crystal, symmetry, theory, remark, result, observed
monoclinic C6H4AgNO2, P2_1/c, HSE06, -, calculated Eg 3.40 eV, -
monoclinic Br6KNiPd, C2, r2SCAN+U+rVV10, -, CBM effective mass 6.80 mₑ, -
Tl3Mg2USe6, C2/m, r2SCAN+rVV10, -, energy above the convex hull 0.0 meV atom⁻¹; atomization energy per atom 3.83 eV per atom; crystallographic density Dx 7.17 g/cc; formation energy with SOC -1.057 eV per atom, -
orthorhombic La4O4Se3, Amm2, r²SCAN, -, C44 46.6 GPa; C55 8.3 GPa; C66 47.2 GPa, -
Ba2RhCu3Sb4, P-4m2, r²SCAN, -, interband part of Im ε(ω) at a photon energy of 0.5 eV 85; interband part of Im ε(ω) at a photon energy of 0.75 eV 45; interband part of Im ε(ω) at a photon energy of 1 eV 25; interband part of Im ε(ω) at a photon energy of 1.25 eV 14; interband part of Im ε(ω) at a photon energy of 1.5 eV 11; interband part of Im ε(ω) at a photon energy of 2 eV 7.3, -
rhombohedral K4NpS8Sm3, R-3m, r2SCAN+rVV10, -, me* in the ab plane 0.49 mₑ; conduction-band effective mass along c 0.77 mₑ, -
NbNi9Si2, P4/mmm, r²SCAN, -, mean Bader atomic volume of niobium 11.8 Å³; mean Bader atomic volume of nickel 10.8 Å³; mean Bader atomic volume of silicon 11.2 Å³, -
triclinic C10H11FINO2, P-1, r2SCAN+rVV10, -, "bulk-to-shear modulus ratio 2.09; longitudinal wave velocity 3.07 km s⁻¹; speed of sound (transverse waves) 1.66 km s⁻¹; average acoustic velocity 1.85 km s⁻¹; Debye temperature (ΘD) 255 K; κL,min 0.76 W/m·K", -
MoTe2, P-6m2, HSE06, -, calculated smallest direct gap 1.49 eV; calculated E_gap with SO coupling 1.24 eV; calculated spin-orbit-corrected direct band-gap energy 1.26 eV, "MoTe2 (P63/mmc): smallest direct gap 1.06 eV (spectroscopic ellipsometry), band gap 0.85 eV (ionic gate spectroscopy)"
tetragonal ordered Ta0.5Nb2.5Ir, P-4m2, r²SCAN, -, interband part of Im ε(ω) at a photon energy of 3 eV 21; interband part of Im ε(ω) at a photon energy of 5 eV 13, -
triclinic C11H18CdO10, P-1, r2SCAN+rVV10 shifted to the HSE06 gap, -, direct absorption edge (α = 1 μm⁻¹) 4.97 eV; calculated excess of the optical onset over the energy gap 0.04 eV; direct absorption edge (α = 10 μm⁻¹) 5.00 eV; direct absorption coefficient at 589 nm 0.00 per μm; photovoltaic efficiency limit of a 0.5 μm film from direct optical transitions 0.0 %, -
Ti6VIr5, Cmmm, r²SCAN, -, C44 88.5 GPa; C55 89.0 GPa; C66 119 GPa, -
rhombohedral S2V, R3m, r2SCAN+rVV10, -, average partial charge on vanadium by Bader partitioning 1.51 e; average partial charge on sulfur by Bader partitioning -0.76 e, -
orthorhombic As3Sc4Te, Cmmm, r²SCAN, -, bulk modulus B 86 GPa, -
triclinic C24H18Cl2N4O2, P-1, r2SCAN+rVV10, -, V/N 9.9 Å³/atom, -
monoclinic CuS2Sb, Cc, r²SCAN, -, energy offset between the first and second valence bands 0.17 eV, -
orthorhombic Mg2Pd8Se, Immm, r²SCAN, -, absorption cross section per unit volume of a small sphere in water from 400 to 700 nm 19 μm²/μm³; absorption cross section per unit volume of a small sphere in water from 700 to 1350 nm 5.2 μm²/μm³, -
monoclinic Cu2O4Pt, C2/m, r²SCAN, -, V/N 11.1 Å³/atom, -
tetragonal AgAl2Ir2NiTi2, P-4m2, r²SCAN, -, EFG Vzz (Ti) -0.39 ×10²¹ V/m²; asymmetry parameter η of the Ti EFG tensor 0.48; magnitude of the Ti quadrupole coupling constant 2.31 MHz; position of the highest-frequency peak in the titanium NQR spectrum 0.484 MHz; EFG Vzz (Ni) -0.40 ×10²¹ V/m²; asymmetry parameter η of the Ni EFG tensor 0.20, -
orthorhombic AsMnRh2, Immm, r²SCAN, -, "ħω_p 4.77 eV; Fermi velocity vF (rms) 6.20 ×10⁵ m/s; ρ0 × λ 14.4 ×10⁻¹⁶ Ω m²; plasma frequency along the direction where it is lowest 3.64 eV; ωp,max 6.17 eV; ρ × λ (best axis) 9.09 ×10⁻¹⁶ Ω m²", -
tetragonal FeRuTaZr, P4mm, r²SCAN, -, absorption cross section per unit volume of a small sphere in water from 400 to 700 nm 10 μm²/μm³; absorption cross section per unit volume of a small sphere in water from 700 to 1350 nm 4.6 μm²/μm³, -
monoclinic Ba2Ca3Sb4, P2_1/c, r2SCAN+rVV10 shifted to the HSE06 gap, -, "n(589 nm) at 38° from c 3.71; n (E ∥ b, λ = 589 nm) 4.06; index of refraction at 20° to the a-axis for a wavelength of 589 nm 4.80", -
tetragonal InPd2Sm2, P4/mbm, r²SCAN, -, number of electrons in occupied 5p states per In atom 2.2; mean energy of the filled indium 5p states measured from the Fermi level -2.05 eV, -
SrCa3Au, Cm, r²SCAN, "metallic, and in good metals electrons carry most of the heat", "bulk-to-shear modulus ratio 2.37; longitudinal wave velocity 3.02 km s⁻¹; speed of sound (transverse waves) 1.57 km s⁻¹; average acoustic velocity 1.76 km s⁻¹; Debye temperature (ΘD) 157 K; κL,min 0.31 W/m·K", -